Calculated properties

Within DFT-PBEsol, SnNi$_2$S$_3$ (P-3m1, #164) is found to have a volume of 16.4 Å³ per atom. Within HSEsol, AlB2-type yttrium diboride (P6/mmm, #191) is found to have a volume of 11.8 Å³ per atom. As measured, it has a volume of 11.98 Å³/atom (diffraction). Ag$_2$AlBS$_4$ (C2, #5) was studied in hybrid DFT (HSE06), where its volume equals 18.7 Å³ per atom. ordered Zr$_{0.5}$Ti$_{0.5}$TaSnTe$_6$ (P1, #1) was studied in rVV10, where its volume equals 31.2 Å³ per atom.